Task: estimate the SevenNet-0 (machine-learned potential) result for trigonal Ga2Al2Sb3As (space group P3m1).
Answer: formation energy from the elements -0.22 eV atom⁻¹

Task: estimate the r2SCAN meta-GGA result for monoclinic Hg3Zn2STe4 (space group Cm).
Answer: average distance between Zn and its 4 nearest neighbours 2.622 Å

Task: estimate the r2SCAN meta-GGA result for CrB-type vanadium monoboride (space group Cmcm) (-0.8% [010] uniaxial strain).
Answer: DOS within ~0.2 eV of EF 0.285 states/eV per atom, Fermi velocity averaged over the Fermi surface 4.124 10⁵ m/s, E(ε) − E(0) 1.191 meV/atom and uniaxial stress (+ tensile, − compressive) -5.324 GPa

Q: What does PET-OMAD-S (machine-learned potential) give for tetragonal AgAl3Ti4 (space group I4/mmm)?
A: The polycrystalline transverse sound velocity is 3.303 km/s and the elastic-constant Debye temperature TD is 436.1 K.

Q: What does SevenNet-l3i5 (machine-learned potential) give for SrSi2-type barium silicide (+0.5% [001] uniaxial strain)?
A: The minimum optical phonon frequency ω_min at the Γ point (imaginary modes negative) is 51.51 cm^-1.

Q: What does ωB97X give for CoIr3Sb4Te4 (space group R3) (remark: doubtful: it includes the strain energy of another functional's geometry)?
A: The energy of mixing ΔE_mix (reference states: IrSbTe and CoSbTe, both in space group P213) is 7.940 meV/atom.

Task: estimate the r2SCAN meta-GGA result for anticotunnite dilithium oxide (biaxially strained by +2.4% in the (001) plane).
Answer: static k value 17.3
Experiment gives Li2O (Fm-3m) a static permittivity of 8.06 (by infrared reflectivity, on a single crystal).

Q: What does rev-vdW-DF2 give for rhombohedral boron nitride (biaxially strained by -0.75% in the (0001) plane)?
A: The calculated minimum direct energy gap is 4.708 eV.
In the lab, BN (hexagonal (layered), P63/mmc) shows a smallest direct gap of 6.42 eV (film, 300 K, photocurrent excitation spectroscopy).

Task: estimate the PBEsol+SOC result for zincblende aluminium antimonide (+2% biaxial strain in (111), no Poisson relaxation).
Answer: E(ε) − E(0) 9.045 meV/atom and mean in-plane stress (negative in compression) 2.402 GPa

Task: estimate the LAK result for hexagonal AlAgY (space group P-62m) (in the YCuAl lattice).
Answer: DOS within ~0.2 eV of EF 0.454 states/eV per atom

Task: estimate the MEAM (force field) result for body-centered cubic columbium ([001] axis strained by +1.5%, remaining dimensions unchanged).
Answer: E(ε) − E(0) 3.015 meV/atom and uniaxial stress (+ tensile, − compressive) 3.533 GPa

Q: What does rVV10 give for In2Bi2Se5 (space group P-3m1) (-4.5% biaxial strain in the (0001) plane)?
A: The V/N is 27.3 Å3/atom.

Q: What does DFT (PBEsol) give for rhombohedral Ge3Si2 (space group R-3m) (+4.5% biaxial strain in (0001), no Poisson relaxation)?
A: The minimum optical phonon frequency ω_min at the Γ point (imaginary modes negative) is 51.33 cm^-1.

Task: estimate the r2SCAN meta-GGA result for tetragonal ZnRhIrTa (space group I-4m2) (-0.75% [001] uniaxial strain).
Answer: V/N 14.6 Å3/atom

Q: What does SCAN give for monoclinic Mg3PBr3 (space group Pm) (remark: doubtful)?
A: The directional harmonic mean hole mass ⟨1/mh*⟩⁻¹ is 0.671 m₀.

Task: estimate the DFT (PBEsol) result for tetragonal GeTa2C2Sn (space group I-4m2).
Answer: mass density 9.294 g cm⁻³, average nearest-neighbor distance 2.167 Å, cell length a 3.292 Å, lattice parameter c 19.04 Å and Ta-site bond length averaged over the 2 nearest neighbours 2.030 Å

Task: estimate the HSE06 hybrid DFT result for monoclinic AlGaLi2Se2S2 (space group C2) (remark: without LO-TO splitting).
Answer: highest Γ-point phonon frequency 445 cm^-1

Task: estimate the PET-OMat-S (machine-learned potential) result for IrAgCu3 (space group Cm).
Answer: frequency of the highest optical mode at Γ in the computed cell 248.0 cm^-1

Task: estimate the MACE-MPA-0 (machine-learned potential) result for hexagonal barium zirconium oxide (space group P63/mmc).
Answer: formation energy from the elements -3.33 eV atom⁻¹
In experiments on BaZrO3 (Pm-3m), the formation enthalpy is -1779.5 kJ/mol (298 K).

Q: What does r2SCAN meta-GGA give for tetragonal GaAl8 (space group I4/mmm)?
A: The V/N is 16.0 Å3/atom.

Task: estimate the HSE06+D3 result for 4H-stannic sulfide.
Answer: calculated minimum direct energy gap 2.537 eV
As measured, SnS2 (P-3m1) has a smallest direct gap of 2.88 eV (optical measurement).

Task: estimate the MS-B86bl result for tetragonal Sn4AuNi (space group P4/mmm).
Answer: DOS within ~0.4 eV of EF 0.449 states/eV per atom

Q: What does SOGGA11 give for orthorhombic PtRuW2 (space group Cmmm)?
A: The formation energy from the elements is -0.15 eV atom⁻¹.

Q: What does PET-OMat-S (machine-learned potential) give for TiAl3-type InPd3 (+1.5% [110] uniaxial strain)?
A: The E(ε) − E(0) is 0.938 meV/atom and the uniaxial stress (+ tensile, − compressive) is 1.175 GPa.